Simulation summary

| Compound | Space group | Case | measured | Functional | Remark | Result |
|---|---|---|---|---|---|---|
| gamma-molybdenum monocarbide | P-6m2 | - | density = 8.7 g/cm³ (γ, hexagonal), a = 2.9, c = 2.82 Å (γ, WC type, phase in sintered diamond-Mo composite, X-ray diffraction) | DFT-PBEsol | - | ρ 8.826 g/cc; average nearest-neighbor distance ⟨d_NN⟩ 2.181 angstrom; unit-cell parameter a 2.891 angstrom; c 2.807 angstrom; mean bond length at the Mo site for 6-fold coordination 2.181 angstrom |
| MoSiC2 | P-4m2 | - | - | DFT-r2SCAN | - | E_form 0.4 eV per atom |
| A15 trimolybdenum silicide | - | - | formation enthalpy = -116.4 kJ/mol, or -0.3016 eV/atom (298 K, Knudsen effusion) | DFT (LDA) | doubtful: it includes the strain energy of another functional's geometry | E_form -0.4 eV per atom |
| cubic K3Bi | Fm-3m | at 0.5 GPa | - | DFT-r2SCAN | doubtful | calculated electronic band gap 0.8 eV |
| CuWTa2 | P4/mmm | - | - | DFT (LDA) | - | N(E) within ~0.2 eV of E_F 0.851 states/eV per atom; average v_F 3.279 10⁵ m/s |
| Na | P63/mmc | - | - | DFT-PBEsol | - | ρλ figure of merit for basal-plane transport 13.93 10⁻¹⁶ Ω m²; out-of-plane (c-axis) ρλ product 13.90 10⁻¹⁶ Ω m² |
| NiCaCl3 | Pm-3m | - | - | MACE-MPA-0 (machine-learned potential) | - | volume per atom 21 Å³/atom |
| strontium hydride | Fm-3m | - | - | PBE+D3(BJ) | - | CBM effective mass 0.48 m_0 |